Calculated properties

formula; space group; system; theory; remark; result; experiment
alpha-elemental nitrogen; Pa-3, #205; at 3 GPa; HSE06+D3; -; computed band gap 8.97 eV; N2 (Pa-3): optical gap = 8.5 eV (film, 6 K, VUV absorption)
In3GaAs4; Pmm2; -; r2SCAN; -; formation energy -0.39 eV/atom; -
Cd2AgSn; F-43m; -; LDA; doubtful: the cell is unstable against strain in DFT; "elastic constant C11 57.75 GPa; elastic constant C12 85.33 GPa; elastic constant C44 -1.30 GPa"; -
rhombohedral tungsten(IV) sulfide; -; +1% uniaxial strain along [11-20]; r2SCAN+D3(BJ); -; mean transverse strain -0.218 %; -
Ge2Si; P-3m1, #164; +0.75% biaxial strain in the (0001) plane; GFN1-xTB (tight binding); -; volume 23.7 Å³/atom; -
MgSnTeO6; P312; -; DD-r2SCANH; -; computed band gap 5.56 eV; -
NbPt2; Immm, #71; -; HISS; -; volume 15.5 Å³/atom; volume = 15.60 Å³/atom (diffraction)
ZnSiSb2; Pna2_1, #33; -; AM05; -; hole mass (harmonic mean over directions) 0.108 m_e; -
SnGe4Si; Imm2, #44; -; LDA; -; elastic Debye temperature 357.1 K; -
NaYSeTe; R3m; -; vdW-DF-C09; -; elastic Debye temperature 257.6 K; -
V4Pt; R-3m; -; PBEsol; -; bulk modulus 229 GPa; -
L12 Au3Cu; -; +2% biaxial strain in the (110) plane, other dimensions held; LDA; -; "energy relative to the unstrained cell 13.43 meV/atom; mean in-plane stress, positive in tension 7.032 GPa"; -
VW2; C2/m, #12; -; r2SCAN; -; formation energy -0.10 eV/atom; -
CaHOI; P6_3mc, #186; at 1.5 GPa; r2SCAN; -; "lowest optical phonon at the zone centre (negative if imaginary) 43.03 cm⁻¹; mean electronic relative permittivity 3.595; long-wavelength refractive index (mean over directions) 1.896; birefringence (extraordinary less ordinary index) -0.029"; -
ScIrAg6; Fm-3m, #225; -; r2SCAN+SOC; -; formation energy 0.14 eV/atom; -
ScNiGe; P6_3mc, #186; on the lattice of ScNiSn; SG4; -; density of states within about 0.2 eV of the Fermi level 0.741 states/eV per atom; -